In the lab, Bi4Se3 (R-3m) shows a volume of 30.08 Å³/atom (diffraction). With CHGNet 0.3.0+D3(BJ) (machine-learned potential), we obtain for laitakarite (Bi₄Se₃) a volume per atom of 30.0 Å^3/atom.
Calculations on monoclinic Cs₂PdIClBr₂ (Pm) with r²SCAN+rVV10 yield a volume per atom of 40.6 Å^3/atom.
Calculations on WRu4NiAl2 (R-3m) (-1.2% biaxial strain in the (10-10) plane) with HSE06 hybrid DFT yield a volume per atom of 13.1 Å^3/atom.
Calculations on cubic K₄Ta₃NbO₁₂ (Im3̄m) (+1% (111) biaxial strain) with GGA-PBEsol yield a volume per atom of 12.8 Å^3/atom.
Calculations on SnH2F2 (C2/c) (at 1 GPa) with rev-vdW-DF2 yield a volume per atom of 12.2 Å^3/atom.
Calculations on trigonal NbTi₂Si₃C₆ (P3m1) with GGA-PBEsol yield a volume per atom of 11.8 Å^3/atom.
With PET-OMAD-S (machine-learned potential), we obtain for tetragonal Ca₅PdCd₄ (P4/mmm) a volume per atom of 25.4 Å^3/atom.
Measurements on unstrained YSi2 (P6/mmm) find a volume of 17.71 Å³/atom (diffraction). Calculations on AlB2-type yttrium disilicide ([0001] axis strained uniaxially by -1%) with r2SCAN meta-GGA yield a volume per atom of 19.0 Å^3/atom.
In experiments on unstrained MnCo2Si (Fm-3m), the volume is 11.09 Å³/atom (diffraction). Calculations on Heusler MnCo₂Si (-1.2% (001) biaxial strain) with PET-OMat-S (machine-learned potential) yield a volume per atom of 11.1 Å^3/atom.
With rev-vdW-DF2, we obtain for Ta2WS2Se4 (P3m1) a volume per atom of 21.3 Å^3/atom.
With SevenNet-l3i5 (machine-learned potential), we obtain for trigonal Nb₄V₂Mo₃ (P3̄m1) (-2% (0001) biaxial strain) a volume per atom of 16.3 Å^3/atom.
With rev-vdW-DF2, we obtain for W4SeTe7 (Pm) a volume per atom of 24.9 Å^3/atom.
Calculations on Hf2WC2N (Imm2) with PET-MAD-S 1.6 (machine-learned potential) yield a volume per atom of 11.5 Å^3/atom.
With r²SCAN+D3(BJ), we obtain for trigonal Zr₃S₄Te₂ (P3m1) a volume per atom of 25.3 Å^3/atom.
When LuPd3B (Pm-3m) is measured, the volume is 13.68 Å³/atom (diffraction). Calculations on cubic LuPd₃B (Pm3̄m) with PET-OMat-S (machine-learned potential) yield a volume per atom of 15.6 Å^3/atom.
Calculations on tetragonal Ta₅Mn₄Co (P4/mmm) with HSE06 hybrid DFT yield a volume per atom of 14.2 Å^3/atom.
Calculations on orthorhombic SnNi₂AuIn₂ (Cmmm) with PET-OMat-S (machine-learned potential) yield a volume per atom of 19.3 Å^3/atom.
With PET-OMat-S (machine-learned potential), we obtain for tetragonal MoNi₈ (I4/mmm) a volume per atom of 11.2 Å^3/atom.
With mBEEF, we obtain for tetragonal Au₂CuGa (P4/mmm) a volume per atom of 15.1 Å^3/atom.
Calculations on KAgZn2F6 (P4/mmm) with GGA-PBEsol yield a volume per atom of 13.0 Å^3/atom.
As measured, IrSn (P63/mmc) has a volume of 19.05 Å³/atom (diffraction). Calculations on NiAs-type IrSn with GGA-PBEsol yield a volume per atom of 19.2 Å^3/atom.
Calculations on monoclinic Cd₃HgSe₄ (Pm) with Stillinger-Weber (force field) yield a volume per atom of 27.8 Å^3/atom.
With HSE06 hybrid DFT, we obtain for monoclinic Ba₃IrO₆ (C2/m) (+2.4% (010) biaxial strain) a volume per atom of 17.2 Å^3/atom.
Experimentally, unstrained Ti2P2O9 (P-1) has a volume of 14.88 Å³/atom (diffraction). With r2SCAN meta-GGA, we obtain for Ti2P2O9 (P21/c) (+1.6% uniaxial strain along [010]) a volume per atom of 15.4 Å^3/atom.